Q: What does vdW-DF-cx give for the titanium vanadium silicide TiVSi2 [Immm]?
A: The D(E) averaged from about 0.2 eV below to about 0.2 eV above EF is 0.630 states/eV per atom and the Fermi-surface average of vF is 4.142 10⁵ m/s.

Task: estimate the PBE+D3(BJ) result for the calcium bromide CaBr2 [P-3m1] (remark: without LO-TO splitting).
Answer: maximum zone-center phonon frequency (no LO-TO splitting) 220 cm^-1

Task: estimate the PBE+D4 result for In2PAs [Cm] (remark: doubtful: the gap is so narrow that the bands may be crossed or inverted).
Answer: calculated lowest direct bandgap 0.125 eV

Task: estimate the rVV10 result for MnPS3 [C2/m] (remark: not the ground state).
Answer: maximum local spin moment 4.245 Bohr magnetons
Experiment gives it an ordered moment of 4.43 μB (for Mn, by neutron diffraction).